Calculated properties

Formula & Symmetry & System & Functional & Remark & Result & lab value \\
\hline
Cs2KRbCa4Sb4 & I4mm & -1% uniaxial strain along [100] & DFT-LDA & - & calculated direct band gap 1.433 eV & - \\
MgIn & P4/mmm & - & DFT (PBEsol) & - & volume per atom 22 Å3/atom & volume = 23.03 Å³/atom (diffraction) \\
zirconium monotelluride (ZrTe) & P4/nmm & - & r2SCAN+D3(BJ) & - & density of states within about 0.4 eV of the Fermi energy 0.522 states/eV per atom & - \\
Rb$_2$YScSe$_4$ & P2/m & +1.2% uniaxial strain parallel to [001] & r2SCAN meta-GGA & - & calculated direct band gap 1.948 eV & - \\
YSc$_5$AlN$_7$ & R3m & -2% uniaxial strain parallel to [1-100] & MACE-MPA-0 (machine-learned potential) & - & E(ε) − E(0) 5.026 meV atom⁻¹; σ (uniaxial, tension positive) -7.074 GPa & - \\
ordered Cd$_{0.75}$Zn$_{0.25}$O & I4/mmm & - & r2SCAN meta-GGA & - & theoretical density 7.891 g/cc; mean nearest-neighbour (NN) spacing 2.209 angstrom; lattice parameter along the a axis 4.628 angstrom; c 9.171 angstrom; average distance from the Cd site to its 6 nearest neighbors 2.337 angstrom & - \\
Na2KAt3 & P-3m1 & - & r2SCAN+SOC & - & hole effective mass m$_h$* harmonically averaged over directions 0.530 m₀ & - \\
Ti2MoC2Si & P-6m2 & - & r2SCAN+D3(BJ)-ATM & - & volume per atom 12 Å3/atom & - \\
B2Si3GeP2 & C2 & - & HSE06 hybrid DFT & - & calculated band gap E$_g$ 1.0 eV & - \\
AcLuTe$_3$ & Cmcm & - & r2SCAN+rVV10 & - & volume per atom 34 Å3/atom & - \\
ordered CaCuSi$_{0.5}$Ge$_{0.5}$ & P-6m2 & - & SevenNet-0 (machine-learned potential) & - & softest optical mode frequency at q = 0 (negative if unstable) 72.51 cm⁻¹ & - \\
ordered Cd$_{0.5}$Mg$_{0.5}$S & Pmn2$_1$ & +2.4% uniaxial strain parallel to [001] & r2SCAN+D3(BJ)-ATM & - & volume per atom 24 Å3/atom & - \\
HgTlInSnI4 & Cm & - & BLYP & doubtful: it relaxed to a cell whose proportions differ from the given one's by over 8% & hole effective mass m$_h$* harmonically averaged over directions 2.113 m₀ & - \\
InSbS$_3$ & Cmc2$_1$ & +2.4% strain along [010], no Poisson relaxation & r2SCAN+D3(BJ)-ATM & - & E(ε) − E(0) 1.304 meV atom⁻¹; σ (uniaxial, tension positive) 0.664 GPa & - \\
Ga$_6$ScAlO$_{12}$ & R-3 & - & BEEF-vdW & - & enthalpy of formation -2.1 eV per atom & - \\
Ca2ScAg3 & P4/mmm & - & DFT (PBEsol) & - & density of states within about 0.4 eV of the Fermi energy 0.719 states/eV per atom & - \\
SnPb$_3$S$_3$Se & Cm & - & DFT (PBEsol) & - & G$_H$ 31.35 GPa; isotropic Young's modulus in the Voigt–Reuss–Hill (VRH) scheme 79.65 GPa; highest Gamma-point phonon wavenumber of the calculated cell 213.9 cm⁻¹; ν$_{VRH}$ 0.270; polycrystalline P-wave velocity 3.676 km/s; polycrystalline transverse sound velocity 2.062 km/s & - \\
YZr$_2$Rh$_3$ & P4/mmm & - & r2SCAN meta-GGA & - & enthalpy of formation -0.9 eV per atom & - \\
InLi$_{2}$RbBr$_{5}$Cl & P1 & at p = 1 GPa & DFT (PBEsol) & without LO-TO splitting & highest optical phonon frequency at Γ 304 cm⁻¹ & - \\
SnMoS$_4$ & Cm & +4.5% equibiaxial strain in (100) & rVV10 & - & density of states within about 0.2 eV of the Fermi energy 0.393 states/eV per atom; E(ε) − E(0) 26.53 meV atom⁻¹; half-trace of the in-plane stress tensor (compression negative) 3.954 GPa & - \\
TlGaAl$_3$As$_5$ & Imm2 & - & r2SCAN meta-GGA & without LO-TO splitting & highest optical phonon frequency at Γ 380 cm⁻¹ & - \\
gallium fluoride (GaF$_3$) & R-3c & - & DFT-LDA & - & enthalpy of formation -2.8 eV per atom & formation enthalpy = -1163 kJ/mol (hexagonal) \\
La$_3$AuGa$_2$ & P4/mmm & -1.5% equibiaxial strain in (001) & PET-OMat-S (machine-learned potential) & without LO-TO splitting & highest optical phonon frequency at Γ 133 cm⁻¹ & - \\
MgBe2N2 & P-3m1 & - & r2SCANh & - & calculated direct band gap 6.686 eV & - \\